Simulation summary

Within DFT (PBEsol), RhThH6 (space group No. 166) is found to have a net magnetic moment μ of 0.00 Bohr magnetons per atom. copper antimony diselenide (space group No. 62) was studied in a calculation of effective masses (r2SCAN on HSE06+D3's structure, without spin-orbit coupling), where its hole effective mass in the lightest direction equals 0.29 mₑ, its hole effective mass in the heaviest direction equals 0.62 mₑ, its energy separation to the next band at the valence band maximum equals 0.76 eV, its closest approach in energy of the next band to the lowest conduction band in the vicinity of the CBM equals 0.08 eV and its smallest energy separation to the next band among states near the valence band maximum equals 0.44 eV. Within r2SCAN, of the electrons alone, at long wavelengths, NaKO (space group No. 129) is found to have an optical birefringence of 0.030 and an index of refraction of 1.703. Rh2KP2 (space group No. 139) was studied in DFT-LDA, where its V/N equals 18.7 A^3/atom. Experiment gives it a volume of 19.59 Å³/atom (diffraction). Zn2CuIr5B2 (space group No. 127) was studied in r2SCAN meta-GGA, where its net magnetic moment μ equals 0.00 Bohr magnetons per atom. NaBa2BrO6 (space group Fm-3m) was studied in the Bethe-Salpeter equation (on r2SCAN's bands), where its BSE binding energy of the lowest singlet exciton equals 0.936 eV and its energy of the lowest singlet exciton relative to the lowest triplet equals 317.2 meV. Within an independent-particle absorption spectrum (r2SCAN+rVV10, shifted to HSE06's gap), barium germanate (space group No. 2) (gap: HSE06, wavelength: 589, thickness: 500) is found to have a computed absorption onset offset E_onset − Eg of 0.31 eV, a real part of the complex refractive index at 589 nm of 1.76 and a Δn at 589 nm of 0.009. Experimentally, BaGeO3 (hexagonal) has a refractive index of 1.726 (at 589 nm, greatest principal value). Within HSE06 hybrid DFT, BeCsH3 (space group No. 62) is found to have a computed smallest valence-to-conduction band separation at the same k-point of 5.29 eV.